compound, space group, system, method, cell volume per atom [A^3/atom], measured
CoCu3Al8, "C2, monoclinic", "biaxial ε_∥ = +0.5%, (001) plane", EAM (force field), 15.8, -
LiMnAs, "P4/nmm, tetragonal", -, rSCAN, 18.1, volume = 18.72 Å³/atom (diffraction)
La2CdSe4, "I-42d, tetragonal", -, DFT (PBE), 26.9, -
Hf4CN3, "Cmmm, orthorhombic", "biaxial ε_∥ = +3%, (100) plane", DFT (PBEsol), 12.0, -